DFT results

LDA gives CSe2 (space group Cmce) (at 0.5 GPa) a volume per atom of 23.3 Å³/atom.
N12 predicts that tin antimonide (space group No. 53) has a volume per atom of 27.1 Å³/atom. In the lab, SnSb (Fm-3m) shows a volume of 28.79 Å³/atom (diffraction).